{"compound": "ZrRa2S4", "space_group": "#62", "method": "r²SCAN", "V/N [A^3/atom]": 31.8}
{"compound": "C15 Ir2Y", "space_group": "#227", "expt.": "volume = 17.58 Å³/atom (diffraction)", "method": "r²SCAN", "V/N [A^3/atom]": 17.9}
{"compound": "K2Si2O5", "space_group": "#15", "expt.": "K2Si2O5 (Cc): volume = 15.15 Å³/atom (150 K, diffraction)", "method": "r²SCAN", "V/N [A^3/atom]": 16.0}
{"compound": "InSb2S4I", "space_group": "C2/m", "method": "r²SCAN", "net magnetization [μB per atom]": 0.00}
{"compound": "AgHg2AlS4", "space_group": "I-42m", "system": "Cu on Hg's site", "method": "r2SCAN, against HSE06's band edges", "position of the defect's donor level below E_CBM [eV]": 1.53, "defect acceptor level above the valence band edge [eV]": 0.82, "distance of the deepest charge transition level from the closer band edge [eV]": 0.74}
{"compound": "Hf3Ge2(100) surface", "space_group": "#127", "method": "r²SCAN", "remark": "on (100), with the saddle 1.07 eV below the gas", "H2O dissociation barrier starting from the gas-phase molecule at the r2SCAN level [eV]": 0.00}
{"compound": "NaYSe2", "space_group": "R-3m", "system": "(10-14) surface", "method": "r2SCAN+rVV10", "surface formation energy [J/m^2]": 0.55}
{"compound": "Be2ZnS3", "space_group": "#36", "method": "r2SCAN+rVV10", "shear modulus G [GPa]": 55, "elastic modulus [GPa]": 138}
{"compound": "B2 AlDy(310) surface", "method": "r²SCAN", "surface formation energy [J/m^2]": 1.39}
{"compound": "TaGe2", "space_group": "#180", "method": "r²SCAN", "orientationally averaged coefficient of linear thermal expansion αL at 300 K from fully quasiharmonic r²SCAN calculations [10⁻⁶/K]": 9.8, "proportion of the positive part of the thermal expansion coefficient α at 300 K cancelled by phonons with Grüneisen parameter γ < 0, from the r2SCAN functional [%]": 0.00}
{"compound": "C54 TiGe2(001) surface", "space_group": "#70", "method": "r²SCAN", "remark": "on (001), with the saddle 0.28 eV below the gas", "H2O dissociation barrier starting from the gas-phase molecule at the r2SCAN level [eV]": 0.00}
{"compound": "CaCoTiP3O12", "space_group": "#161", "method": "r²SCAN", "largest local moment [μ_B]": 2.99, "saturation magnetic polarisation Js [T]": 0.00, "energy of the lowest non-ferromagnetic order relative to the ferromagnetic state [meV per magnetic atom]": -37}
{"compound": "MgCuCsS2", "space_group": "#67", "method": "a hybrid's calculation of manganese's light (HSE06 ΔSCF on r2SCAN+U's structure, scaled to measurement)", "Mn²⁺ emission energy [eV]": 2.082}
{"compound": "chalcopyrite-type ZnGeP2", "method": "HSE06+D3", "net magnetization [μB per atom]": 0.00}
{"compound": "Sn2Cu4Ca(310) surface", "space_group": "#140", "method": "r²SCAN", "remark": "on (310), C next to Cu, O to Ca and Cu", "r2SCAN final-state (FS) energy of CO2 split into neighbouring adsorbates [eV]": -1.83}
{"compound": "Hf2GeN", "space_group": "#194", "method": "r²SCAN", "calculated density [g cm⁻³]": 12.13, "decomposition energy (negative if stable) [meV atom⁻¹]": 119, "cohesion energy [eV per atom]": 6.53, "electronic density of states at the Fermi level N(EF) [per eV per atom]": 0.34}